DFT results

Calculations on HfNbC2 in P4/mmm with r2SCAN yield a magnetization M of 0.00 Bohr magnetons per atom.
When PbSnO3 (Fd-3m) is measured, the band gap is 2.8 eV (powder, UV-vis diffuse reflectance). Calculations on lead metastannate in Imma, No. 74 with HSE06 yield a calculated direct gap E_g^dir of 3.80 eV.
With r2SCAN+D4, we obtain for BiV2Te3I in P3m1, No. 156 an E_exf of 13.1 meV/Å^2.
As measured, Bi2O3 (P21/c) has a formation enthalpy of -573.9 kJ/mol, or -1.19 eV/atom. Calculations on Bi2O3 in C2 with r2SCAN yield a heat of formation of -1.25 eV/atom.
With r2SCAN, we obtain for In3Ti8O17 in C2/m, No. 12 a heat of formation of -2.88 eV/atom.
With r2SCAN, we obtain for KZr10O2N9 in P-3m1, No. 164 (NSP calculation) an average volume per atom of 12.4 Å^3/atom.
With r2SCAN, against HSE06's band edges, we obtain for interstitial H in HgBe4Te5 in C2 a defect donor level below the conduction band edge of 1.64 eV, a deepest defect transition level, from the nearer of the VBM and CBM of 0.74 eV, a defect acceptor level above the valence band edge of 0.74 eV and a formation energy of H_i⁺ at the VBM of 1.20 eV.
With r2SCAN+U, we obtain for Cu3Sc2IrO6 in C2/m, No. 12 a magnetization M of 0.00 Bohr magnetons per atom.
Calculations on Ba2CeO4 in I4/mmm, No. 139 with HSE06 yield a calculated direct gap E_g^dir of 4.45 eV and a calculated band gap including spin-orbit coupling of 4.12 eV.
Calculations on Ti2VSn2C2 in P-3m1, No. 164 with r2SCAN yield a B_0 of 126 GPa.
Calculations on lead-tin yellow type I (Pb2SnO4) in P4_2/mbc, No. 135 with r2SCAN for the defects, against the other code's G0W0 band edges yield a p-type pinning level above the G0W0 valence band edge of 0.73 eV and a depth of the n-type pinning level below the G₀W₀ quasiparticle CBM of -0.12 eV.
With HSE06, we obtain for CoBO3 in R-3c, No. 167 a calculated energy gap of 3.27 eV.
Calculations on Mg3TaPt12 in P4/mmm, No. 123 with r2SCAN yield a heat of formation of -0.69 eV/atom.
With r2SCAN+U+rVV10, we obtain for YMoO3 in Pnma, No. 62 a B_0 of 190 GPa.
With r2SCAN, we obtain for Ba2NbVRe2O14 in R3 a heat of formation of -2.48 eV/atom.
Calculations on Ba2AuAs in Fm-3m, No. 225 with r2SCAN yield a G of 22 GPa and a modulus of elasticity of 56 GPa.